MnO (space group P63mc) by DFT (r2SCAN) -> reflectance at 589 nm 9.738 %, index of refraction at 589 nm 1.823, optical extinction coefficient at a wavelength of 589 nm 0.330, index of refraction at 193 nm 2.490, optical extinction coefficient at a wavelength of 193 nm 0.795; vs measured: MnO (Fm-3m): refractive index 2.18 (at 589 nm)
PtPbH6 (space group R-3m) by B1WC -> calculated smallest direct gap 3.841 eV
Nb3Ni2 (space group P63/mmc), strained +2.25% in shear between [11-20] and [0001] by hybrid DFT (HSE06) -> DOS within ~0.2 eV of EF 0.735 states/eV per atom, strain energy per atom 1.951 meV/atom, τ 1.728 GPa
Mo3Pt5 (space group Pbam) by DFT-PBEsol (remark: without LO-TO splitting) -> highest Γ-point phonon frequency 230 1/cm
Nb2O5 (space group Pmma), +2% biaxial strain in the (001) plane by DFT-PBEsol -> atomic volume 12.7 Å3/atom; vs measured: unstrained Nb2O5 (C2/c): volume 11.91 Å³/atom (diffraction)
Cu5S (space group C2/m) by DFT (r2SCAN) -> bulk modulus 113 GPa
Ta2MoO8 (space group Cmm2), strained +2.25% in shear between [010] and [001] by DFT (r2SCAN) (remark: doubtful: the cells may differ in a second way, such as a distortion that only some of them made, so their differences needn't come from the stated change) -> average nearest-neighbor distance ⟨dNN⟩ 1.870 Å
Pt2Mg3 (space group P-3m1) by DFT-PBEsol -> atomic volume 18.2 Å3/atom
Fe3AlSn2 (space group P6/mmm) by DFT-PBEsol (remark: doubtful) -> magnetocrystalline anisotropy energy (MAE, easy axis positive) 0.118 meV/atom, magnetocrystalline anisotropy constant K (K > 0 for an easy axis) 1.161 MJ/m³
Mg4Zn3O7 (space group R-3m), at 4 gigapascals by DFT (LDA) -> calculated band-gap energy 2.41 eV
Mg3HfTi2Ni6 (space group Cmmm) by DFT-PBEsol -> formation enthalpy -0.32 eV atom⁻¹
CsAlSe3 (space group Cc) by PET-OMAD-S (machine-learned potential) (remark: without LO-TO splitting) -> highest Γ-point phonon frequency 393 1/cm
chromium titanium aluminum carbide (space group P63/mmc), strained +3.38% in shear between [11-20] and [0001] by DFT-PBEsol -> magnetic moment per atom 0.25 μB/atom
Ba2OsP2 (space group I4/mmm) by AM05 -> DOS within ~0.2 eV of EF 0.521 states/eV per atom, spin polarization P close to the Fermi level -31.62 %, largest on-site spin moment 0.174 μ_B
Ta2Cr3Cu (space group R-3m) by DFT-PBEsol -> DOS within ~0.2 eV of EF 0.992 states/eV per atom
ZrNb2Si2C5 (space group P3m1), P3m1 atomic arrangement with 40% mixed pairs by PET-OMat-S (machine-learned potential) -> energy measured from that of the P3m1 ordering with an unlike-pair fraction of 20% 53.78 meV/atom
VMo2SiN2 (space group P4mm) by LAK -> DOS within ~0.2 eV of EF 0.534 states/eV per atom
In5GaAs2Sb4 (space group Cm), +1% biaxial strain in (010), no Poisson relaxation by PET-OMat-S (machine-learned potential) -> strain energy per atom 1.971 meV/atom, average of the two in-plane principal stresses (tension taken as positive) 0.935 GPa
FePtAl (space group P63/mmc) by BEEF-vdW -> DOS within ~0.2 eV of EF 0.954 states/eV per atom, spin polarization P close to the Fermi level -63.27 %, largest on-site spin moment 2.744 μ_B
UCo4Sn (space group F-43m), uniaxially strained by +1.5% along [111] by PBEsol+SOC -> DOS within ~0.2 eV of EF 1.241 states/eV per atom, strain energy per atom 1.909 meV/atom, axial stress under uniaxial loading (tensile positive) 2.938 GPa
CdMoF6 (space group R-3), (0001) biaxial strain, ε = +1.6% by AM05 -> magnetic moment per atom 0.25 μB/atom
Ag2Al (space group I4/mmm) by DFT (r2SCAN) -> volumetric mass density 8.223 g/cm³, average nearest-neighbor distance ⟨dNN⟩ 2.730 Å, unit-cell edge length a 3.267 Å, lattice parameter c 9.185 Å, ⟨dNN⟩ (Ag site, 8-fold coordination) 2.794 Å; vs measured: Ag2Al (Mg type (hP2), P63/mmc): density 8.12 g/cm³
Ti3SiC (space group Pm-3m) by SevenNet-l3i5 (machine-learned potential) -> formation enthalpy -0.71 eV atom⁻¹
B2Al2P3Sb (space group Cm) by DFT (r2SCAN) -> formation enthalpy -0.25 eV atom⁻¹